At the r²SCAN level, F₅RbTi (space group Imma) shows a net magnetic moment μ of 0.00 μ_B/atom.
According to HSE, CuF₈Sn (space group C2/m) has a computed band gap Eg of 1.64 eV.
At the PBEsol+DMFT at 600 K level, CrThO4 (space group I41/amd) (double counting: following, kelvin: 600) shows a share of the density of states projected onto magnetic ions at the poorer edge of that gap of 68 %.
At the r²SCAN level, CaMnSb₂ (space group P4/nmm) shows a net magnetic moment μ of 0.00 μ_B/atom.
At the r2SCAN+rVV10 level, CsVCl6 (space group R-3m) shows a mean atomic volume of 28.6 Å³/atom.
At the HSE level, LuOCl (space group R-3m) shows a computed smallest direct gap of 6.37 eV.
At the r2SCAN+U level, F₈FeLiNa₄ (space group Cmmm) (remark: the magnetic order is undecided) shows a net magnetic moment μ of 0.36 μ_B/atom.
At the r²SCAN level, Be₂GdLaO₅ (space group P1̄) shows a maximum local magnetic moment of 6.87 Bohr magnetons, a magnetization of 0.00 T and an E(lowest non-FM order) − E(FM) of 0.0 meV per magnetic atom.
At the r2SCAN+rVV10 level, As₂Ba₂Mn₄Te₃ (space group I4/mmm) shows a ρ of 5.64 g/cm3 and a cohesive energy per atom of 3.91 eV per atom.
At the r²SCAN level, Nb2CN (space group I-42m) shows a formation energy of -0.89 eV per atom.
At the r²SCAN level, O₃SeTe (space group Pnma) shows a ρ of 5.63 g/cm3, a decomposition energy ΔEd (compound minus competing phases) of 261 meV atom⁻¹ and a cohesive energy per atom of 3.26 eV per atom.
In experiments on Br2Zn (I41/acd), the volume is 29.42 Å³/atom (diffraction). According to r2SCAN+rVV10, Br₂Zn (space group P6₃mc) has a mean atomic volume of 24.9 Å³/atom.